compound; symmetry; system; method; remark; result; measured
NiAl; P213; -; EAM (force field); -; V/N 12.0 Å³ per atom; NiAl (Pm-3m): volume = 11.96 Å³/atom (diffraction)
cinnabar-type HgTe; -; under 1 GPa; rev-vdW-DF2; without LO-TO splitting; highest-frequency Γ mode without LO–TO splitting 159 cm⁻¹; HgTe (zinc blende, F-43m): highest zone-centre phonon = 116 cm⁻¹ (film, 1.5 K, resonant Raman scattering)